{"compound": "cubic BaTiO₃", "space_group": "Pm-3m", "system": "-0.8% uniaxial strain along [110]", "experiment": "unstrained BaTiO3 (Pm-3m): band gap = 3.41 eV (thermal gap from high-temperature equilibrium conductivity (above 600 C), conductivity minimum vs PO2)", "method": "GW (G₀W₀@PBE)", "calculated band gap [eV]": 3.02}
{"compound": "3R-NbS₂", "space_group": "R3m", "system": "+2.25% shear strain between [0001] and [11-20]", "experiment": "unstrained NbS2 (P63/mmc): band gap = 0 eV (a metal, no gap)", "method": "revPBE", "calculated band gap [eV]": 0.00}
{"compound": "K₅Sr₂Bi₃", "space_group": "I4/mmm", "method": "PBE0", "calculated band gap [eV]": 1.02}
{"compound": "Zn₆GaAl₃O₁₂", "space_group": "Cm", "system": "+1% biaxial strain in the (001) plane", "method": "AM05", "calculated band gap [eV]": 1.61}
{"compound": "Fe₂CoNi", "space_group": "Pmma", "system": "+2% biaxial strain in the (010) plane", "method": "GGA-PBEsol", "calculated band gap [eV]": 0.00}
{"compound": "ordered ZrS₁.₅Se₀.₅", "space_group": "P3m1", "method": "LDA", "calculated band gap [eV]": 0.30}
{"compound": "AgAlO₂", "space_group": "P6₃/mmc", "system": "+3% biaxial strain in the (0001) plane", "experiment": "unstrained AgAlO2 (β, cristobalite type): band gap = 2.83 eV", "method": "GW (G₀W₀@PBEsol)", "calculated band gap [eV]": 2.83}
{"compound": "Ga₃P₂N", "space_group": "Cmc2₁", "system": "+0.8% uniaxial strain along [001]", "method": "HSE06@PBE", "calculated band gap [eV]": 2.38}
{"compound": "CdZnO2", "space_group": "P3m1", "system": "-1.5% uniaxial strain along [0001]", "method": "GGA-PBEsol", "calculated band gap [eV]": 0.00}
{"compound": "ordered SnS₀.₅Se₀.₅", "system": "isolated sheet", "method": "r²SCAN", "calculated band gap [eV]": 1.42}
{"compound": "WMoS₃Se", "space_group": "P3m1", "system": "-0.5% biaxial strain in the (0001) plane", "method": "GGA-PBEsol", "calculated band gap [eV]": 0.72}
{"compound": "cubic perovskite PbSnO₃", "experiment": "PbSnO3 (Fd-3m): band gap = 2.8 eV (powder, UV-vis diffuse reflectance)", "method": "GGA-PBEsol", "calculated band gap [eV]": 0.81}
{"compound": "Li2CuO2", "space_group": "Immm", "method": "LDA", "calculated band gap [eV]": 0.00}
{"compound": "PbSrHf₂O₆", "space_group": "P4/mmm", "system": "on the lattice of BaSrHf2O6", "method": "WC", "calculated band gap [eV]": 3.11}
{"compound": "HfSi5N8", "space_group": "R-3m", "method": "mBJ", "calculated band gap [eV]": 3.15}
{"compound": "ZnO", "space_group": "P6₃/mmc", "experiment": "ZnO (hexagonal): band gap = 3.2 eV (300 K, direct)", "method": "vdW-DF-cx", "calculated band gap [eV]": 0.86}
{"compound": "BaPbTi2O6", "space_group": "I4mm", "method": "GW (G₀W₀@PBE)", "calculated band gap [eV]": 3.68}
{"compound": "Zn₂PI", "space_group": "P-6m2", "system": "at 0.5 GPa", "method": "r²SCAN", "calculated band gap [eV]": 0.00}
{"compound": "ordered Cd₀.₅Zn₀.₅Te", "space_group": "P-4m2", "method": "GW (G₀W₀@PBE)", "calculated band gap [eV]": 1.44}
{"compound": "LaLuO3", "space_group": "P3m1", "experiment": "LaLuO3 (Pnma): optical gap = 5.6 eV (at an unstated temperature, on a single crystal)", "method": "PBE0@PBE", "calculated band gap [eV]": 6.78}
{"compound": "TiTaSe2Te2", "space_group": "Pm", "method": "r²SCAN", "calculated band gap [eV]": 0.00}
{"compound": "half-Heusler ScPtSb", "space_group": "F-43m", "method": "GW (G₀W₀@PBEsol)", "calculated band gap [eV]": 0.80}
{"compound": "ordered In₀.₅Ga₀.₅N", "space_group": "P3m1", "system": "+1% uniaxial strain along [0001]", "experiment": "In0.5Ga0.5N (alloy, wurtzite, P63mc): band gap = 1.75 eV (film, 295 K, optical absorption)", "method": "HSE06@PBE", "calculated band gap [eV]": 1.20}
{"compound": "Si₂GeO₆", "space_group": "C2", "method": "GW (G₀W₀@PBEsol)", "calculated band gap [eV]": 7.82}